Computed values

| Formula | Space group | lab value | Functional | Result |
|---|---|---|---|---|
| Ca2Fe4B4ON | Cmmm | - | DFT (r2SCAN) | formation energy from the elements -0.66 eV/atom |
| ordered TiPtAuIn0.5Al0.5 | P-4m2 | - | vdW-DF2 | cell volume per atom 18.5 Å³/atom |
| Ti4TaWAl6 | C2/m | - | hybrid DFT (HSE06) | bulk modulus B 142 GPa |
| Au3Cu | Pm-3m | volume = 15.76 Å³/atom (diffraction) | optB86b-vdW | cell volume per atom 16.2 Å³/atom |